{"compound": "LiAsO2", "space_group": "R-3m", "method": "SevenNet-l3i5+D3(BJ) (machine-learned potential)", "remark": "without LO-TO splitting", "ω_max(Γ) [cm^-1]": 559}
{"compound": "indium monoarsenide", "system": "-1.5% biaxial strain in the (001) plane", "method": "PBEsol+D3", "elastic strain energy [meV/atom]": 2.877, "average in-plane stress (σxx + σyy)/2 (tensile > 0) [GPa]": -1.141}
{"compound": "lithium bismuthate", "space_group": "R-3c, #167", "method": "SevenNet-0 (machine-learned potential)", "cell volume per atom [Å³/atom]": 13}
{"compound": "hcp Sc", "space_group": "P63/mmc", "method": "PET-MAD-S 1.6 (machine-learned potential)", "cell volume per atom [Å³/atom]": 25, "expt.": "volume 25.00 Å³/atom (diffraction)"}
{"compound": "ordered K0.25Cs0.75Br0.25I0.25Cl0.5", "space_group": "P4/mmm, #123", "method": "DFT (PBEsol)", "cell volume per atom [Å³/atom]": 44}
{"compound": "Cd3SeTe2", "space_group": "Imm2, #44", "system": "-0.75% biaxial strain in the (010) plane", "method": "DFT (PBEsol)", "cell volume per atom [Å³/atom]": 32}
{"compound": "ordered Mg0.5Zn0.5", "space_group": "P-6m2, #187", "system": "+0.75% biaxial strain in the (0001) plane", "method": "DFT (r2SCAN)", "lowest zone-center optical phonon frequency (negative if imaginary) [cm^-1]": 140.3}
{"compound": "fluorite-type lanthanum dihydride", "space_group": "Fm-3m, #225", "system": "+1.5% uniaxial strain along [001]", "method": "DFT (PBEsol)", "density [g/cm^3]": 5.323, "mean nearest-neighbour (NN) spacing [Å]": 2.426, "minimum first-shell distance around H [Å]": 2.426, "longest center-to-vertex distance in the H coordination polyhedron [Å]": 2.426, "average strain perpendicular to the loading direction [%]": -0.543, "expt.": "unstrained LaH2 (fcc, Fm-3m): density 5.14 g/cm³"}
{"compound": "ordered MoS0.5SeTe0.5", "space_group": "P3m1, #156", "system": "P3m1 order with 4% unlike pairs", "method": "rev-vdW-DF2", "ΔE relative to the P3m1 ordered structure (8% unlike pairs) [meV/atom]": 2.803}
{"compound": "Pt3SeS5", "space_group": "P3m1, #156", "system": "+1.5% biaxial strain in the (0001) plane", "method": "DFT-LDA", "calculated VBM–CBM gap [eV]": 0.0}
{"compound": "monoclinic KO3Cl", "method": "PBEsol+D3(BJ)", "remark": "doubtful: it includes the strain energy of another functional's geometry", "E_form [eV per atom]": -0.9, "expt.": "formation enthalpy -397.7 kJ/mol (298.15 K, National Bureau of Standards evaluation of thermochemical measurements)"}
{"compound": "TiRu2SrO6", "space_group": "P4/mmm, #123", "method": "DFT (r2SCAN)", "cell volume per atom [Å³/atom]": 12}